Simulation summary

At the GGA-PBEsol level, ClMn2P (space group P3m1) (non-spin-polarized) shows a volume per atom of 12.8 Å^3/atom.
At the GGA-PBE level, N3Ta2Zr (space group P-62m) shows a volume per atom of 11.9 Å^3/atom.
Experimentally, SiC (P63mc) has a volume of 10.36 Å³/atom (6-layer polytype, diffraction). According to LDA, moissanite-6H (silicon carbide) (initialized in the P63mc phase) has a volume per atom of 10.1 Å^3/atom.
According to GGA-PBE, AuGa3 (space group Pm-3n) (at p = 2.5 GPa) has a volume per atom of 17.9 Å^3/atom.
At the MACE-MPA-0 (machine-learned potential) level, HfNbO4 (space group R-3m) shows a volume per atom of 10.8 Å^3/atom.
At the GGA-PBE level, ErNi6Ge4Si2 (space group P6/mmm) shows a volume per atom of 13.5 Å^3/atom.
When unstrained AgNO2 (Imm2) is measured, the volume is 14.10 Å³/atom (diffraction). According to r²SCAN+D3(BJ), silver nitrite (space group Imm2) (uniaxial strain ∥ [100]: +2.4%) has a volume per atom of 13.2 Å^3/atom.
At the PET-MAD-S 1.6 (machine-learned potential) level, SnGe3Si12 (space group Cm) shows a volume per atom of 21.4 Å^3/atom.
At the GGA-PBE level, CNa6Te (space group P-6m2) shows a volume per atom of 26.0 Å^3/atom.
When SiO2 (P3221) is measured, the volume is 13.03 Å³/atom (diffraction). According to PBE+D3, α-quartz silica (space group P3_221) has a volume per atom of 12.6 Å^3/atom.
According to rigid-ion Morse (force field), ScZnAlO4 (space group R3m) (-3% biaxial strain in the (0001) plane) has a volume per atom of 10.3 Å^3/atom.
According to rev-vdW-DF2, Ge3Si (space group P-4m2) (+2% uniaxial strain along [001]) has a volume per atom of 23.2 Å^3/atom.
At the GGA-PBEsol level, BGaP2 (space group P-4m2) shows a volume per atom of 15.4 Å^3/atom.
According to PBE+D3(BJ), BiSb (space group Fm-3m) has a volume per atom of 31.2 Å^3/atom.
Measurements on ThSi (Pnma) find a volume of 24.08 Å³/atom (diffraction). According to r²SCAN+SOC, thorium monosilicide (space group P6_3/mmc) (wurtzite starting geometry) has a volume per atom of 33.7 Å^3/atom.
In the lab, PbTe (Fm-3m) shows a volume of 33.61 Å³/atom (298 K, diffraction). At the GFN1-xTB (tight binding) level, PbTe (space group P63/mmc) shows a volume per atom of 30.1 Å^3/atom.
Measurements on ZrOS (P213) find a volume of 15.40 Å³/atom (diffraction). At the MACE-MPA-0 (machine-learned potential) level, zirconium oxysulfide (space group F-43m) shows a volume per atom of 16.1 Å^3/atom.
At the r²SCAN level, AsBiK2S6Sn (space group P3) ((0001) in-plane biaxial strain of +2%) shows a volume per atom of 28.0 Å^3/atom.
According to GGA-PBEsol, K2YTe2F (space group Cmmm) has a volume per atom of 30.4 Å^3/atom.
At the PET-MAD-S 1.6 (machine-learned potential) level, Ge2Se3Sn4Te3 (space group P2/m) shows a volume per atom of 28.2 Å^3/atom.
As measured, unstrained AuAl2 (Fm-3m) has a volume of 18.00 Å³/atom (diffraction). At the PET-OMat-S (machine-learned potential) level, fluorite-type purple plague (uniaxial strain ∥ [001]: -0.75%) shows a volume per atom of 18.5 Å^3/atom.
According to LDA, Bi4GeS8Sn (space group C2/m) has a volume per atom of 23.4 Å^3/atom.
At the LDA level, scandium tantalate (space group Pc) shows a volume per atom of 10.4 Å^3/atom.
Experiment gives Sn (I41/amd) a volume of 27.06 Å³/atom (298 K, diffraction). At the revPBE+D3(BJ) level, β-Sn (space group I41/amd) shows a volume per atom of 26.7 Å^3/atom.